Computed values

With r2SCAN+rVV10, we obtain for AuNaSe in Cmcm, #63 (remark: without LO-TO splitting) a highest zone-center phonon frequency of 231 cm⁻¹.
Calculations on MgF2 in C2/m, #12 with r2SCAN+rVV10 (remark: without LO-TO splitting) yield a highest zone-center phonon frequency of 629 cm⁻¹. In the lab, MgF2 (P42/mnm) shows a highest zone-centre phonon of 515 cm⁻¹ (polarized Raman scattering at room temperature).
With r2SCAN+rVV10, we obtain for AlLi2Cl5 in P-1, #2 (remark: without LO-TO splitting) a highest zone-center phonon frequency of 503 cm⁻¹.
Calculations on Zn2Li3NaCl8 in P1, #1 with r2SCAN+rVV10 (remark: without LO-TO splitting) yield a highest zone-center phonon frequency of 396 cm⁻¹.
With DFT-r2SCAN, we obtain for Au2BaSe2 in I41/amd, #141 (remark: without LO-TO splitting) a highest zone-center phonon frequency of 237 cm⁻¹.
With r2SCAN+rVV10, we obtain for Tl3AsO4 in P63, #173 (remark: without LO-TO splitting) a highest zone-center phonon frequency of 801 cm⁻¹.
With DFT-HSE06, we obtain for AgNaF4 in I4/mcm, #140 (remark: without LO-TO splitting) a highest zone-center phonon frequency of 593 cm⁻¹.
Calculations on Na5(HPO4)(PO4) in Pmn21 with DFT-r2SCAN (remark: without LO-TO splitting) yield a highest zone-center phonon frequency of 3458 cm⁻¹.
Calculations on Mg3SiO4F2 in Pnma, #62 with DFT-r2SCAN (remark: without LO-TO splitting) yield a highest zone-center phonon frequency of 991 cm⁻¹.
Calculations on VTl2O2F3 in Cm, #8 with DFT-r2SCAN (remark: without LO-TO splitting) yield a highest zone-center phonon frequency of 900 cm⁻¹.
With DFT-r2SCAN, we obtain for CdThSe3 in Cmcm (remark: without LO-TO splitting) a highest zone-center phonon frequency of 228 cm⁻¹.
With DFT-r2SCAN, we obtain for tetragonal ZrOS (remark: without LO-TO splitting) a highest zone-center phonon frequency of 571 cm⁻¹.
Calculations on trigonal K3NaSe2O8 with r2SCAN+rVV10 (remark: without LO-TO splitting) yield a highest zone-center phonon frequency of 931 cm⁻¹.
Calculations on Ba3Cu2Sc2O5S2 in I4/mmm with DFT-r2SCAN (remark: without LO-TO splitting) yield a highest zone-center phonon frequency of 716 cm⁻¹.
Calculations on Mg2BaSe3 in Cmc21, #36 with DFT-r2SCAN (remark: without LO-TO splitting) yield a highest zone-center phonon frequency of 299 cm⁻¹.
Calculations on Cs2TlInF6 in Fm-3m with DFT-r2SCAN (remark: without LO-TO splitting) yield a highest zone-center phonon frequency of 498 cm⁻¹.
With DFT-r2SCAN, we obtain for BiPrO3 in Pnma, #62 (remark: without LO-TO splitting) a highest zone-center phonon frequency of 541 cm⁻¹.
Calculations on Hg2CsCl5 in P31m, #157 with r2SCAN+rVV10 (remark: without LO-TO splitting) yield a highest zone-center phonon frequency of 292 cm⁻¹.
Calculations on B2 AgCl with DFT-r2SCAN (remark: without LO-TO splitting) yield a highest zone-center phonon frequency of 71 cm⁻¹. Measurements on AgCl (Fm-3m) find a highest zone-centre phonon of 105 cm⁻¹ (290 K, far-infrared reflection).
Calculations on WKCsO4 in Cmcm, #63 with DFT-r2SCAN (remark: without LO-TO splitting) yield a highest zone-center phonon frequency of 939 cm⁻¹.
Calculations on HgSrAs2O7 in P-1, #2 with DFT-r2SCAN (remark: without LO-TO splitting) yield a highest zone-center phonon frequency of 898 cm⁻¹.
With r2SCAN+rVV10, we obtain for V2O5 in C2, #5 (remark: without LO-TO splitting) a highest zone-center phonon frequency of 1048 cm⁻¹. Experiment gives V2O5 (layered V2O5 (PDF 41-1426), Pmmn) a highest zone-centre phonon of 996 cm⁻¹ (powder, operando Raman spectroscopy).
With DFT-r2SCAN, we obtain for Ba3Ga3Ge2TaO14 in P321, #150 (remark: without LO-TO splitting) a highest zone-center phonon frequency of 827 cm⁻¹.
With r2SCAN+rVV10, we obtain for Pb5Te3I4 in P-1, #2 (remark: without LO-TO splitting) a highest zone-center phonon frequency of 121 cm⁻¹.